| crystal | space group | case | method | remark | mean atomic volume [A^3/atom] | experiment |
|---|---|---|---|---|---|---|
| alpha-Zr | #194 | - | PBEsol | - | 22.5 | volume = 23.28 Å³/atom (diffraction) |
| L12 FePt3 | Pm-3m | - | optB88-vdW | not the ground state | 15.1 | volume = 14.42 Å³/atom (diffraction) |
| ordered Sn₀.₂₅Si₀.₇₅O₂ | #71 | under biaxial strain of -1.5% in the (010) plane | PBEsol | - | 8.7 | - |
| InPbTe | #166 | at a pressure of 6 GPa | rev-vdW-DF2 | - | 32.1 | - |
| Ru₅Rh | #164 | under biaxial strain of +2.4% in the (0001) plane | r²SCAN+rVV10 | - | 13.9 | - |
| LiCuHBr | #160 | - | PET-MAD-S 1.6 (machine-learned potential) | - | 16.7 | - |
| Na₂SnPbI₆ | #123 | - | PBEsol | - | 46.8 | - |
| YSc2GaN4 | I4/mmm | -3% biaxial strain in the (100) plane | SevenNet-l3i5 (machine-learned potential) | - | 11.6 | - |
| Zr₂V₃Pb₄ | #193 | - | PBE | - | 21.5 | - |
| Lu₅Sn₃ | #193 | - | r2SCAN | - | 26.1 | - |
| Al₆P₃As₂Sb | #156 | - | PBEsol | - | 22.6 | - |
| calcite-type CdCO₃ | - | - | SevenNet-l3i5 (machine-learned potential) | - | 12.1 | volume = 11.39 Å³/atom (diffraction) |